Simulation summary

Q: What does GGA-PBE give for Be2GaN2Cl [No. 187] (remark: doubtful)?
A: The low-frequency dielectric constant is 35.

Q: What does GGA-PBEsol give for CdZn3O4 [Cm]?
A: The mass per unit volume is 6.009 g/cm³, the average nearest-neighbour interatomic distance is 1.996 Å, the lattice parameter a is 12.19 Å, the b lattice parameter is 3.309 Å, the c lattice constant is 5.767 Å and the interaxial angle β in the conventional cell is 117.8 degrees.

Task: estimate the PET-OMat-S (machine-learned potential) result for Zr2PtCu [No. 123].
Answer: single-crystal elastic constant C44 35.60 GPa, Poisson's ratio (Voigt–Reuss–Hill average) 0.409, longitudinal wave velocity of the polycrystalline aggregate 4.130 km/s, transverse acoustic velocity vT in polycrystalline form 1.620 km/s and θD from elastic constants 208.2 K

Task: estimate the PBE+D3(BJ) result for BaAlGe [No. 187] (ε_biax = +2.25% in the (0001) plane, all other strains zero).
Answer: calculated energy gap 0.0 eV
Experiment gives unstrained BaAlGe (P-6m2) a band gap of 0 eV (a metal, no gap).